Calculated properties

Calculations on 2H-WTe2 (space group P63/mmc) with LDA yield an atomic volume of 23.9 Å^3/atom.

With LDA, we obtain for BiInAu<sub>4</sub> (space group R3, no. 146) (+3% uniaxial strain along [0001]) (remark: without LO-TO splitting) a highest phonon wavenumber at q = 0 (without LO–TO splitting) of 213 cm^-1.

Calculations on AlIn<sub>2</sub>SbAs<sub>2</sub> (space group P3m1, no. 156) with PET-OMat-S+D3(BJ) (machine-learned potential) yield an atomic volume of 28.5 Å^3/atom.

With PBE, we obtain for an atomically thin sheet of NiO<sub>8</sub>Cl<sub>2</sub> an electron affinity (EA) of 6.11 eV.

With PET-OMat-S (machine-learned potential), we obtain for AlGaInSb<sub>3</sub> (space group Imm2, no. 44) (+1.5% shear strain between [010] and [100]) (remark: without LO-TO splitting) a highest phonon wavenumber at q = 0 (without LO–TO splitting) of 306 cm^-1.

With LDA, we obtain for BiMg<sub>2</sub> (space group P-6m2, no. 187) a bulk modulus B of 41 GPa.

Calculations on NbNiO<sub>2</sub>S<sub>2</sub> (space group Pm, no. 6) (at 8 GPa) with TPSS yield a calculated electronic band gap of 0.00 eV.

Calculations on W<sub>3</sub>TaSe<sub>8</sub> (space group Imm2, no. 44) with GFN1-xTB (tight binding) yield a N(E) within ~0.4 eV of E<sub>F</sub> of 0.286 states/eV per atom.

With PBE+D3(BJ), we obtain for Mo<sub>2</sub>SSe<sub>2</sub>Te (space group P3m1, no. 156) (at 2 GPa) an atomic volume of 19.4 Å^3/atom.

With PBEsol, we obtain for Pd<sub>2</sub>GeBi (space group Cm, no. 8) a N(E) within ~0.2 eV of E<sub>F</sub> of 0.353 states/eV per atom.

Measurements on NaI (Fm-3m) find a volume of 33.90 Å³/atom (diffraction). With PBEsol, we obtain for NaCl-type sodium iodide an atomic volume of 32.7 Å^3/atom.

Calculations on Ti<sub>2</sub>HfN<sub>3</sub> (space group Immm, no. 71) (+2.4% uniaxial strain along [100]) with PET-OMat-S (machine-learned potential) yield an atomic volume of 10.5 Å^3/atom.